Simulation summary

At the revPBE level, MoWRu4Co2 (P-6m2) (1 + 1 superlattice) shows a net magnetic moment μ of 0.44 μB/atom.

According to PET-MAD-S 1.6+D3(BJ) (machine-learned potential), rock-salt NaCl (Fm-3m) has a volume of 21.4 Å³ per atom. In experiments on it, the volume is 22.42 Å³/atom (295 K, diffraction).